{"formula": "high-pressure clinoenstatite (MgSiO3)", "case": "+1% isotropic strain within the (100) plane", "xc": "PBEsol", "median of the energy distribution of optical transitions [eV]": 12.09, "strain energy Es [meV/atom]": 1.233, "average in-plane stress (σxx + σyy)/2 (tensile > 0) [GPa]": 2.225}
{"formula": "NiAs-type AlAs", "xc": "MACE-MPA-0 (machine-learned potential)", "volume [Å3/atom]": 18.6, "expt.": "AlAs (F-43m): volume = 22.67 Å³/atom (diffraction)"}
{"formula": "LaOs2Cd2C", "sg": "P4/mmm", "xc": "HSE06", "N(E) within ~0.2 eV of EF [states/eV per atom]": 0.490, "Hill-averaged shear modulus GH [GPa]": 83.66, "E_VRH [GPa]": 213.4, "single-crystal elastic constant C11 [GPa]": 342.0, "single-crystal elastic constant C12 [GPa]": 97.52, "single-crystal elastic constant C13 [GPa]": 100.4}
{"formula": "BiCrI6", "sg": "C2", "xc": "LDA (VWN)", "CBM effective mass [m₀]": 1.44}
{"formula": "scheelite-type LuVO4", "sg": "I41/a", "case": "[110] axis strained uniaxially by +2%", "xc": "HSE06", "computed smallest direct gap [eV]": 4.042, "median of the energy distribution of optical transitions [eV]": 8.317, "expt.": "unstrained LuVO4 (I41/amd): band gap = 3.79 eV (normal-incidence reflectance maximum)"}
{"formula": "Ir4Mn", "sg": "R-3m", "xc": "r2SCAN", "remark": "not the ground state", "computed band gap [eV]": 0.00}
{"formula": "TaPt2", "sg": "Fd-3m", "xc": "EAM (force field)", "bulk modulus K [GPa]": 188}
{"formula": "Cd4Mg3S2Se5", "sg": "R3m", "case": "biaxially strained by +2.4% in the (11-20) plane, cell otherwise fixed", "xc": "SevenNet-l3i5+D3(BJ) (machine-learned potential)", "strain energy Es [meV/atom]": 11.79, "average in-plane stress (σxx + σyy)/2 (tensile > 0) [GPa]": 3.583}
{"formula": "AsOF", "sg": "Cc", "case": "biaxially strained by +3% in the (100) plane, cell otherwise fixed", "xc": "rVV10", "orientationally averaged effective hole mass (harmonic average) [m₀]": 1.455, "strain energy Es [meV/atom]": 4.004, "average in-plane stress (σxx + σyy)/2 (tensile > 0) [GPa]": 1.189}
{"formula": "Cr2AlC MAX phase", "sg": "P63/mmc", "xc": "PBEsol", "volume [Å3/atom]": 10.8}
{"formula": "PbSnO3", "sg": "C2/m", "case": "-0.75% isotropic strain within the (001) plane", "xc": "revPBE0", "computed smallest direct gap [eV]": 3.839, "expt.": "unstrained PbSnO3 (Fd-3m): band gap = 2.8 eV (powder, UV-vis diffuse reflectance)"}
{"formula": "Y3Rh2ZnAu2", "sg": "Ama2", "xc": "PBEsol", "N(E) within ~0.4 eV of EF [states/eV per atom]": 0.604}
{"formula": "hexagonal ZnIn2S4", "sg": "P63mc", "xc": "PBEsol+D3(BJ)", "remark": "doubtful: it includes the strain energy of another functional's geometry", "heat of formation [eV atom⁻¹]": -0.67}
{"formula": "HgGe2O5", "sg": "P-1", "xc": "AK13", "CBM effective mass [m₀]": 0.30}
{"formula": "CoAuCu4Sn6", "sg": "P-3m1", "case": "20 GPa", "xc": "LDA", "N(E) within ~0.4 eV of EF [states/eV per atom]": 0.356}
{"formula": "NbZn2Al", "sg": "P4/mmm", "xc": "PET-MAD-S 1.6 (machine-learned potential)", "frequency of the lowest Γ-point optical mode (negative values denote imaginary frequencies) [cm⁻¹]": 165.6}
{"formula": "Mg2Cd3SeTe4", "sg": "Cm", "xc": "PBEsol", "computed band gap [eV]": 1.14}
{"formula": "FeMn2PtNi4", "sg": "Pmmm", "xc": "PBEsol", "remark": "not the ground state; doubtful: it relaxed to a cell whose proportions differ from the given one's by over 8%", "frequency of the lowest Γ-point optical mode (negative values denote imaginary frequencies) [cm⁻¹]": 125.0}
{"formula": "C3H5N3O8", "sg": "Cmc21", "case": "-0.5% isotropic strain within the (001) plane", "xc": "rVV10", "remark": "doubtful", "orientationally averaged effective hole mass (harmonic average) [m₀]": 7.943}
{"formula": "Ti6NiS2", "sg": "P-62m", "xc": "rMS-RPBEl", "remark": "doubtful: it includes the strain energy of another functional's geometry", "heat of formation [eV atom⁻¹]": -0.77}
{"formula": "C11b Cr2Al", "sg": "I4/mmm", "case": "+2% uniaxial strain along [100]", "xc": "r2SCAN+rVV10", "volume [Å3/atom]": 12.4}
{"formula": "Mo2S3Te", "case": "sheet", "xc": "G0W0+BSE", "binding energy of the first direct exciton [eV]": 0.493, "E_opt (first bright exciton) [eV]": 1.852}
{"formula": "Pb3ZrTi2O9", "sg": "Pm", "case": "+0.8% uniaxial strain along [001]", "xc": "PBEsol", "strain energy Es [meV/atom]": 0.345, "uniaxial stress σ (positive in tension) [GPa]": 1.185}
{"formula": "CaCO3", "sg": "R32", "xc": "HSE06", "computed smallest direct gap [eV]": 7.359}
{"formula": "Al3BN3P", "sg": "Cm", "xc": "vdW-DF-C09", "N(E) within ~0.2 eV of EF [states/eV per atom]": 0.029}
{"formula": "CdZn7Te8", "sg": "R3m", "xc": "r2SCAN", "orientationally averaged effective hole mass (harmonic average) [m₀]": 0.359}
{"formula": "hemusite (Cu6SnMoS8)", "case": "under +1.8% shear between [110] and [001]", "xc": "r2SCAN", "CBM effective mass [m₀]": 0.22}
{"formula": "Ni3Pd3AgBi", "sg": "Amm2", "case": "no spin", "xc": "HISS", "computed band gap [eV]": 0.00}
{"formula": "SnIn6Te10", "sg": "R-3m", "xc": "SG4", "remark": "doubtful: it includes the strain energy of another functional's geometry", "heat of formation [eV atom⁻¹]": -0.22}
{"formula": "matlockite-type GdOCl", "xc": "LDA", "largest on-site spin moment [Bohr magnetons]": 6.886}
{"formula": "Ac2La4O8IBr", "sg": "I4/mmm", "xc": "PBEsol", "volume [Å3/atom]": 20.5}
{"formula": "CdHgZn2S4", "sg": "I-42m", "xc": "DD-PBE0", "computed band gap [eV]": 1.88}